Computed values

Crystal & Symmetry & System & Theory & Remark & Result & experiment \\
\hline
hexagonal PdTe & - & - & HSE06 & - & volume 21.3 Å³/atom & volume = 21.17 Å³/atom (diffraction) \\
ordered Ga$_{0.75}$Al$_{0.25}$P$_{0.25}$As$_{0.75}$ & R3m, rhombohedral & +2.4% biaxial strain parallel to (11-20) & HSE06 & - & computed band gap 1.36 eV & - \\
TiNi$_5$ & Cmmm, orthorhombic & -2% uniaxial strain parallel to [001] & MACE-MPA-0 (machine-learned potential) & - & volume 11.5 Å³/atom & - \\
AuSn2Sb & R-3m & +3% biaxial strain in the (0001) plane & PBEsol & - & density of states within about 0.2 eV of the Fermi level 0.458 states/eV per atom; mean Fermi velocity 9.172 10⁵ m/s; energy relative to the unstrained cell 4.425 meV/atom; mean in-plane stress, positive in tension 1.233 GPa & - \\
Zr$_3$In$_3$Al$_2$ & P-62m, hexagonal & - & HSE06 & - & volume 20.9 Å³/atom & - \\
Be$_2$Zn$_3$Se$_5$ & R3m, rhombohedral & - & PBEsol & - & volume 20.2 Å³/atom & - \\
SrCdAg$_5$ & I-4m2, tetragonal & - & LDA & - & computed band gap 0.00 eV & - \\
Ca$_3$Cd$_2$P$_4$ & C2/m, monoclinic & - & GAM & - & computed band gap 0.00 eV & - \\
Sr$_2$Mg$_3$AsP$_7$ & Cm, monoclinic & - & PBEsol & - & bulk modulus 57 GPa & - \\
B1 MgO & - & +2.25% uniaxial strain parallel to [111] & DD-RSH-CAM & - & computed smallest direct gap 8.216 eV & unstrained MgO (cubic, Fm-3m): band gap = 7.5 eV \\
SrCu$_2$O$_2$ & I4$_1$/amd, tetragonal & -1% uniaxial strain parallel to [001] & r2SCAN & - & energy relative to the unstrained cell 0.728 meV/atom; uniaxial stress, positive in tension -1.466 GPa & - \\
Mg$_3$Zn$_3$S$_2$Te$_4$ & Cm, monoclinic & - & r2SCAN & - & static permittivity 8.9 & - \\
rock-salt HgS & Fm-3m & - & rVV10 & - & density of states within about 0.2 eV of the Fermi level 0.514 states/eV per atom; mean Fermi velocity 5.195 10⁵ m/s & - \\
Sc2HfN & Immm & - & r2SCAN & - & energy of formation -1.02 eV/atom & - \\
YAu2Ga2 & I4/mmm & - & r2SCAN & - & density 10.49 g/cm³; mean distance to the nearest neighbour 2.731 Å; lattice constant a 4.026 Å; lattice constant c 12.16 Å; mean distance from the Ga site to its 8 nearest neighbours 2.736 Å & - \\
CrNi2PtN & P4/mmm & - & HSE06 & doubtful & volume 11.6 Å³/atom & - \\
white tin (Sn) & - & -1% uniaxial strain parallel to [001] & LDA+SOC & without LO-TO splitting & top optical phonon 134 cm-1 & unstrained Sn (beta-Sn, body-centred tetragonal, I41/amd): highest zone-centre phonon = 125.1 cm⁻¹ (300 K, Raman scattering) \\
Mg$_5$In & P-62m, hexagonal & - & LDA (VWN) & - & density of states within about 0.2 eV of the Fermi level 0.449 states/eV per atom & - \\
InCuOS & R-3m, rhombohedral & - & r2SCAN & - & energy of formation -0.92 eV/atom & - \\
Cd2SnS3 & P-3m1 & on the lattice of Pb2SnS3 & mBJ & - & hole mass (harmonic mean over directions) 0.757 m_e & - \\
Ga2C & P63/mmc & - & TM & - & energy of formation 0.41 eV/atom & - \\
NaAg$_3$Sr$_2$S$_4$ & Cm, monoclinic & - & PBEsol & - & hole mass (harmonic mean over directions) 0.429 m_e; shear modulus (Hill average) 27.01 GPa; Young's modulus (Hill average) 70.06 GPa; highest zone-centre vibration of the computed cell 280.0 cm⁻¹; Poisson's ratio (Hill average) 0.297; longitudinal speed of sound in a polycrystal 4.345 km/s & - \\
alpha-BeO & - & [1-100]–[11-20] shear strain: +2.25% & r2SCAN & - & lowest optical phonon at the zone centre (negative if imaginary) 337.1 cm⁻¹; mean electronic relative permittivity 2.948; long-wavelength refractive index (mean over directions) 1.717 & unstrained BeO (P63mc): electronic permittivity = 3 (optical dielectric constant), refractive index = 1.73 \\
V4Ga2CN & P-3m1 & - & HSE12s & - & computed band gap 0.00 eV & - \\